Simulation summary

Task: estimate the HSE06 result for the (101) face of PdPt5Zn4 (P4/mmm) (t_film = 11.1 Å).
Answer: WF 4.43 eV

Task: estimate the r²SCAN result for AuCaIn2 (Cmcm).
Answer: mean atomic volume 23.6 A^3/atom
When it is measured, the volume is 23.29 Å³/atom (diffraction).